{"compound": "GdNi5", "space_group": "P6/mmm", "method": "WC", "magnetic moment [μB/atom]": 1.37, "experiment": "saturation moment per atom = 1.033 μB"}